First-principles data

WMoN2 (tungsten molybdenum nitride) in Pmm2 was studied in MACE-MPA-0 (machine-learned potential), where its bulk modulus equals 439 GPa. Mg2YNbO6 (magnesium yttrium niobium oxide) in Cc was studied in TPSS, where its calculated smallest direct gap equals 3.632 eV. CdHg4ZnSe6 (cadmium mercury zinc selenide) in Cm was studied in Stillinger-Weber (force field), where its volume equals 27.1 Å³ per atom. MgSnO2 in P4/nmm was studied in PBE+D3(BJ), where its lattice constant a equals 3.879 Å, its lattice constant c equals 7.684 Å, its density equals 5.028 g/cm³ and its mean distance to the nearest neighbour equals 2.061 Å. LaSc2BiO6 (lanthanum scandium bismuth oxide) in R3 was studied in MACE-MPA-0+D3(BJ) (machine-learned potential), where its energy of formation equals -3.17 eV per atom. InGaAl2P4 (indium gallium aluminum phosphide) in Pmm2 was studied in r²SCAN, where its energy of formation equals -0.59 eV per atom. Within PBEsol, cubic barium zirconium oxide in Pm-3m (started as Amm2) (remark: without LO-TO splitting) is found to have a top optical phonon of 502 cm⁻¹. Measurements on it find a highest zone-centre phonon of 516 cm⁻¹ (cubic perovskite, single crystal, infrared reflectivity with Kramers-Kronig analysis). Ni4SiGe3 in Pmn21 (+1.5% uniaxial strain along [001]) was studied in LDA (remark: doubtful), where its energy relative to the unstrained cell equals 1.282 meV/atom. zinc metasilicate (ZnSiO3) in R32 was studied in LDA (remark: doubtful: it includes the strain energy of another functional's geometry), where its energy of formation equals -2.49 eV per atom. In experiments on ZnSiO3 (phase not stated), the formation enthalpy is -306.95 kcal/mol (298 K). Ga3AlO6 in Cm (at 12 GPa) was studied in GFN1-xTB (tight binding), where its volume equals 10.2 Å³ per atom. intermetallic MoCoZn2 in P4/mmm (+2.25% shear strain between [001] and [110]) was studied in PBE, where its density of states within about 0.2 eV of the Fermi level equals 1.092 states/eV per atom, its mean Fermi velocity equals 2.583 10⁵ m/s, its spin polarisation near the Fermi level equals -57.35 %, its largest spin moment on one atom equals 1.605 μB, its energy relative to the unstrained cell equals 1.962 meV/atom and its shear stress equals 2.079 GPa. Ta4CN in P-3 was studied in PET-OMat-S (machine-learned potential) (remark: without LO-TO splitting), where its top optical phonon equals 675 cm⁻¹. eta2-AlCu (-2.4% biaxial strain in the (100) plane) was studied in EAM (force field), where its energy relative to the unstrained cell equals 11.17 meV/atom and its mean in-plane stress, positive in tension equals -5.499 GPa. YNbC2 in R-3m was studied in PBEsol, where its density of states at the Fermi level equals 0.176 states/eV per atom and its mean Fermi velocity equals 5.117 10⁵ m/s. Within PBEsol, Al3GaSb4 in P-43m is found to have a volume of 29.1 Å³ per atom. Within PBEsol, intermetallic ThNiPb in P-62m is found to have a density of states within about 0.2 eV of the Fermi level of 0.820 states/eV per atom. ZnHgSeTe in R3m was studied in PBEsol, where its volume equals 28.3 Å³ per atom. HfTiN2 (hafnium titanium nitride) in P4/mmm was studied in SevenNet-0 (machine-learned potential) (remark: without LO-TO splitting), where its top optical phonon equals 408 cm⁻¹. Within LDA, 1T-rhodium ditelluride is found to have a lowest optical phonon at the zone centre (negative if imaginary) of 120.7 cm⁻¹. Ge2TiSbTe5 in P3m1 (-2% uniaxial strain along [11-20]) was studied in rev-vdW-DF2, where its net moment equals 0.11 μB per atom. wurtzite InSb in P63mc (+3% biaxial strain in the (11-20) plane, other dimensions held) was studied in PBE, where its mean distance to the nearest neighbour equals 2.917 Å, its shortest distance from Sb to its first shell of neighbours equals 2.917 Å and its longest distance from Sb to its first shell of neighbours equals 2.955 Å. rhombohedral Bi2Se3 in R-3m was studied in GFN1-xTB (tight binding), where its shear modulus (Hill average) equals 17.04 GPa, its Young's modulus (Hill average) equals 45.34 GPa, its elastic constant C11 equals 83.21 GPa, its elastic constant C12 equals 33.77 GPa, its elastic constant C13 equals 32.73 GPa and its elastic constant C33 equals 50.21 GPa. Experimentally, Bi2Se3 (rhombohedral, R-3m) has a Young's modulus of 58.6 GPa (298 K, 360 nm polycrystalline (001)-oriented film on sapphire, nanoindentation). lutetium(III) fluoride (LuF3) in P-3m1 was studied in LDA, where its volume equals 13.1 Å³ per atom. Within SevenNet-l3i5 (machine-learned potential), KNaMgF4 (potassium sodium magnesium fluoride) in I4mm (-1.2% biaxial strain in the (001) plane) is found to have a volume of 14.1 Å³ per atom.